Ba2P (Pnnm)
functional: HSE06 hybrid DFT
theoretical band gap: 0.00 eV

Ba3Ag4In2 (C2/m)
functional: r2SCAN meta-GGA
theoretical band gap: 0.00 eV

KLiHfO3 (Cmcm)
functional: HSE06 hybrid DFT
theoretical band gap: 5.81 eV

Ba3Pa2O5N2 (I4/mmm)
functional: HSE06 hybrid DFT
theoretical band gap: 3.35 eV

C12H14N2O3S3 (P-1)
functional: HSE06 hybrid DFT
theoretical band gap: 3.40 eV

SrInBr2Cl (P2_1/m)
functional: HSE06 hybrid DFT
theoretical band gap: 3.54 eV

chiolite (Na5Al3F14)
functional: HSE06 hybrid DFT
theoretical band gap: 9.18 eV

TlAlSiO4 (Pnma)
functional: HSE06 hybrid DFT
theoretical band gap: 4.82 eV

Ba2Cu2Te2S (C2/m)
functional: HSE06 hybrid DFT
theoretical band gap: 1.65 eV

Rb3Zn2VF9 (P-3m1)
functional: HSE06 hybrid DFT
theoretical band gap: 3.01 eV

V2Te3 (P2_1/m)
functional: HSE06 hybrid DFT
theoretical band gap: 0.00 eV

KGa(PO4)F (Pna2_1)
functional: HSE06 hybrid DFT
theoretical band gap: 6.46 eV

GeSi7O16 (P3_121)
functional: HSE06 hybrid DFT
theoretical band gap: 7.30 eV

Pd7AuTe2 (I4/mmm)
functional: r2SCAN meta-GGA
theoretical band gap: 0.00 eV

CsC4O3N2H4I (P-1)
functional: HSE06 hybrid DFT
theoretical band gap: 3.84 eV

Rb3ScPu2S6 (C2/m)
functional: HSE06 hybrid DFT
theoretical band gap: 2.48 eV

PbMnInBr5 (C2/c)
functional: r²SCAN+U+rVV10
theoretical band gap: 3.20 eV

NiPd (Cmcm)
functional: HSE06 hybrid DFT
theoretical band gap: 0.00 eV

CaIn2O4 (Cmcm)
functional: HSE06 hybrid DFT
theoretical band gap: 3.18 eV
observed: CaIn2O4 (orthorhombic, Pnma): band gap 3.88 eV (powder, diffuse reflectance)

Sc6Mo7 (R-3m)
functional: r2SCAN meta-GGA
theoretical band gap: 0.00 eV

MgNb2O4 (Pbcm)
functional: HSE06 hybrid DFT
theoretical band gap: 2.01 eV

Li2SrOsCl8 (P-1)
functional: HSE06 hybrid DFT
theoretical band gap: 1.94 eV

laurionite-type Pb(OH)I
functional: GW (G0W0 from r²SCAN)
theoretical band gap: 4.37 eV

HgThCl6 (R-3)
functional: HSE06 hybrid DFT
theoretical band gap: 3.99 eV